Computed values

At the HSE06+D3 level, ZnSb2O6 (space group P42/mnm) shows a theoretical Eg^dir of 3.07 eV. Measurements on it find a band gap of 3.35 eV (powder, UV-vis diffuse reflectance). According to r²SCAN+rVV10, La2O2(SO4) (space group #15) has a compressional wave velocity vp of 5.64 km s⁻¹, a transverse sound speed cT of 2.82 km s⁻¹ and a θ_Debye of 393 K. In the lab, La2O2(SO4) (C2/c) shows a Debye temperature of 360 K (powder, calorimetric, common value for Y, La, Eu compounds, ±50 K). According to r²SCAN, Sn2P2Se6 (space group #14) (remark: it relaxed far from the starting structure) has an average volume per atom of 27.0 A^3/atom. When Sn2P2Se6 (P21/c) is measured, the volume is 25.25 Å³/atom (diffraction). At the rev-vdW-DF2 level, BN (space group F-43m) shows a bulk modulus K of 376 GPa. Experimentally, BN (F-43m) has a bulk modulus of 400 GPa (zinc blende, 300 K, adiabatic, derived from elastic constants). At the diffusion Monte Carlo level, tetragonal BaC2 (space group #139) (with r2SCAN cell and atomic positions) shows a cohesive energy (Ec) of 5.85 eV atom⁻¹. According to optB86b-vdW, BaMnO3 (space group #186) has an average volume per atom of 13.3 A^3/atom. Experimentally, BaMnO3 (P63/mmc) has a volume of 13.54 Å³/atom (diffraction). At the B3LYP level, orthorhombic CaZrO3 (space group Pnma) shows an isotropic shear modulus of 93.0 GPa, an orientation-averaged Young's modulus of 233 GPa, an orientation-averaged Poisson's ratio of 0.254, an elastic stiffness coefficient c11 of 301 GPa, an elastic stiffness coefficient c12 of 87.5 GPa and an elastic stiffness coefficient c13 of 110 GPa. As measured, it has a Young's modulus of 180 GPa (ceramic). At the HSE level, Hf3Ge2 (space group P4/mbm) shows a formation energy of -0.77 eV atom⁻¹. According to r²SCANh, spinel ZnGa2O4 has a formation energy of -2.04 eV atom⁻¹. At the B3LYP level, cubic Laves phase LuAl2 shows a formation energy of -0.54 eV atom⁻¹. According to r²SCANh, cotunnite-type PbBr2 (space group #62) (geometry optimized at the r²SCAN+rVV10 level) has a theoretical bandgap of 4.15 eV. In the lab, it shows an optical gap of 3.93 eV (8 K, two-photon excitation spectroscopy). At the PET-OMat (a learned potential that was trained on PBE), at its own relaxed structure and not DFT's level, CaB4O7 (space group #14) shows an average volume per atom of 10.3 A^3/atom. According to r²SCAN+D4, 3R-CuFeO2 has a Fe spin moment of 3.86 μB. In experiments on it, the ordered moment is 4.4 μB (for Fe, by neutron diffraction). According to revTPSS, CsH2PO4 (space group P21/m) has an elastic stiffness coefficient c33 of 26.2 GPa, an elastic stiffness coefficient c44 of 9.9 GPa and an elastic stiffness coefficient c66 of 4.8 GPa. According to GGA-PBE, antifluorite Li2O has a formation energy of -1.84 eV atom⁻¹. Measurements on it find a formation enthalpy of -2.07 eV/atom (anti-CaF2 type). At the vdW-DF2 level, rhombohedral BiFeO3 (space group R3c) shows an a-axis lattice constant of 5.731 angstrom and a lattice parameter c of 14.386 angstrom. As measured, it has a = 5.571, c = 13.858 Å (rhombohedrally distorted perovskite, single crystal, hexagonal setting, single-crystal diffraction). At the r²SCAN level, Dy3Ga5O12 (space group #230) shows a low-frequency dielectric constant of 12.6. In the lab, it shows a static permittivity of 12.15 (ceramic, at 14.6 GHz). At the HSE06+D3 level, SrCd2Sb2 (space group #164) shows a theoretical Eg^dir of 0.80 eV. At the revPBE+D3 level, Na2MnGe2Se6 (space group #140) (remark: D3 may have made this false) shows a theoretical bandgap of 0.99 eV. In the lab, it shows an optical gap of 1.93 eV (an indirect gap, at an unstated temperature, by UV-vis-NIR spectroscopy). At the rVV10 level, vysotskite (PdS) shows an a-axis lattice constant of 6.570 angstrom and a lattice parameter c of 6.726 angstrom. When it is measured, a = 6.44, c = 6.64 Å (PdS type). At the HSE06+D3 level, In4Se3 (space group #58) shows a formation energy of -0.50 eV atom⁻¹. At the GGA-PBEsol level, ThSi2-type BaGe2 (space group I41/amd) shows an average volume per atom of 27.1 A^3/atom. In the lab, BaGe2 (I41/amd) shows a volume of 27.93 Å³/atom (diffraction). At the revTPSS level, B20 FeGe (space group P213) shows a Fe spin moment of 1.15 μB. As measured, it has an ordered moment of 1 μB (cubic B20, for Fe, quoted from earlier work). According to GGA-PBEsol, thenardite (Na2SO4) (space group Fddd) has an optical dielectric constant of 2.28. According to r²SCAN, Ni2SiO4 (space group Fd-3m) has an isotropic shear modulus of 107 GPa, an orientation-averaged Young's modulus of 277 GPa, an orientation-averaged Poisson's ratio of 0.296, an elastic stiffness coefficient c11 of 375 GPa, an elastic stiffness coefficient c12 of 152 GPa and an elastic stiffness coefficient c13 of 152 GPa. As measured, it has a shear modulus of 106 GPa (spinel, single crystal, 298 K), a C11 of 366 GPa (single crystal, 293 K, Brillouin spectroscopy) and a C12 of 155 GPa (single crystal, 293 K, Brillouin spectroscopy). As measured, Ni2SiO4 (olivine, Pnma) has a Poisson's ratio of 0.29 (single crystal, 298 K, Hill average of single-crystal constants, Brillouin scattering). At the HSEsol level, β-GaS shows an a-axis lattice constant of 3.561 angstrom and a lattice parameter c of 16.101 angstrom. Experimentally, it has a = 3.587, c = 15.504 Å (2H hexagonal (beta), X-ray diffraction). According to r²SCAN0, AlVTe2O8 (space group #14) has a formation energy of -1.96 eV atom⁻¹. According to AM05, diopside (CaMgSi2O6) (space group #15) has an elastic stiffness coefficient c33 of 254 GPa, an elastic stiffness coefficient c44 of 74.0 GPa and an elastic stiffness coefficient c66 of 64.9 GPa. According to revTPSS, tetragonal BaMoO4 (remark: without LO-TO splitting) has a top zone-centre optical mode of 881 cm^-1. In experiments on BaMoO4 (I41/a), the highest zone-centre phonon is 892 cm⁻¹ (spontaneous Raman). At the rVV10 level, Li2In2SiSe6 (space group Cc) shows an a-axis lattice constant of 12.853 angstrom, a b lattice parameter of 7.416 angstrom, a lattice parameter c of 12.823 angstrom and a lattice angle β of 110.28 °. Experimentally, it has a = 12.621, b = 7.379, c = 12.58 Å (single crystal, 296 K, single-crystal diffraction, on the paper's own axes). At the vdW-DF2 level, marcasite CrSb2 shows a compressional wave velocity vp of 3.96 km s⁻¹, a transverse sound speed cT of 2.40 km s⁻¹ and a θ_Debye of 263 K. Experimentally, it has a Debye temperature of 290 K (marcasite/loellingite type, 90 K, calorimetric, maximum of the temperature-dependent Debye temperature). According to revPBE, RhGe (space group #62) has a formation energy of -0.52 eV atom⁻¹. Measurements on RhGe (Pnma) find a formation enthalpy of -110 kJ/mol (by direct synthesis calorimetry).